DFT results

Task: estimate the PET-OMat-S (machine-learned potential) result for a neutral C interstitial in CaMg14Mn (Amm2) (32-atom cell, from the pure elements).
Answer: ΔE_f 0.6 eV

Q: What does r2SCAN+D3(BJ)-ATM give for Hf2Ti4C3N3 (C2)?
A: The near-Fermi-level density of states (DOS, window half-width ≈ 0.4 eV) is 0.294 states/eV per atom.

Task: estimate the optB88-vdW result for a (001)-oriented surface of Li9Bi2Sb (Immm) (21.0 Å film) (remark: doubtful: it includes the strain energy of another functional's geometry).
Answer: surface energy σ 0.7 J m⁻²

Q: What does GGA-PBE give for the (010) surface of YScInN3 (Imm2) (4.7 Å film)?
A: The theoretical minimum direct band gap is 1.526 eV.

Q: What does vdW-DF-cx give for Bi2Pd (I4/mmm)?
A: The theoretical band gap is 0.0 eV.
Measurements on it find a band gap of 0 eV (a metal, no gap).

Task: estimate the PET-MAD-S 1.6 (machine-learned potential) result for the Mg_{Sn}⁰ defect (6-fold site) in Mg2Sn2As3 (R3m) (28-atom cell, from the pure elements).
Answer: ΔE_f -1.3 eV

Q: What does GGA-PBE give for a (10-10)-oriented surface of InAlS3 (R-3) (5.5 Å film)?
A: The EA is 4.6 eV.

Q: What does r2SCAN meta-GGA give for the (001) surface of rock-salt TiN (Fm-3m) (10.5 Å film)?
A: The surface energy σ is 1.5 J m⁻².

Q: What does optB88-vdW give for C substituting for N (next to 4 Hf and 2 Ti) in Hf3TiN4 (Pm-3m) (1 in 16) (remark: doubtful: it includes the strain energy of another functional's geometry)?
A: The substitution energy is 1.4 eV.

Task: estimate the PET-OMat-S (machine-learned potential) result for a (100)-oriented surface of CoNiCu (C2/m) (12.2 Å film).
Answer: surface energy σ 2.2 J m⁻²

Task: estimate the optB88-vdW result for N substituting for O (3-fold site) in monoclinic BaBiO3 (C2/m) (8.33% N).
Answer: near-Fermi-level density of states (DOS, window half-width ≈ 0.4 eV) 0.126 states/eV per atom

Q: What does r2SCAN meta-GGA give for the W_{Ti} defect (next to 6 N) in Ti2CN (R-3m) (25% W)?
A: The near-Fermi-level density of states (DOS, window half-width ≈ 0.4 eV) is 0.320 states/eV per atom.

Q: What does SCAN give for the Ta_{Hf} defect in C15 HfV2 (1 in 8)?
A: The near-Fermi-level density of states (DOS, window half-width ≈ 0.4 eV) is 1.913 states/eV per atom.

Task: estimate the SevenNet-0 (machine-learned potential) result for HfZr5Au2Ag (Fmm2).
Answer: Hill shear modulus 21.47 GPa, VRH Young's modulus 60.58 GPa, Poisson's ratio (Voigt–Reuss–Hill average) 0.411, isotropic aggregate V_P 3.788 km/s, transverse acoustic velocity v_T in polycrystalline form 1.473 km/s and Debye temperature from elastic constants 179.7 K

Task: estimate the GFN1-xTB (tight binding) result for InGa3N4 (P-43m).
Answer: volume per atom 14 A^3/atom

Q: What does DFT-LDA give for Sn substituting for Si (next to 3 Ge, 2 Si and 5 W) in W2GeSi3 (Fdd2) (1 in 12)?
A: The near-Fermi-level density of states (DOS, window half-width ≈ 0.4 eV) is 0.175 states/eV per atom.